{"compound": "BaLaIn4", "space_group": "Pmma", "method": "r2SCAN", "net magnetic moment [μB per atom]": 0.0}
{"compound": "ordered Cs0.6Rb0.4Au", "space_group": "R-3m", "method": "r2SCAN", "density [g/cm³]": 5.66, "energy above competing phases [meV/atom]": 65, "cohesive energy [eV/atom]": 2.34}
{"compound": "lithium iron arsenide", "space_group": "P4/nmm", "observed": "volume 14.94 Å³/atom (100 K, diffraction)", "method": "PBEsol", "volume [Å³ per atom]": 14}
{"compound": "Fe3H2", "space_group": "P-31c", "method": "r2SCAN", "formation energy [eV per atom]": 0.1}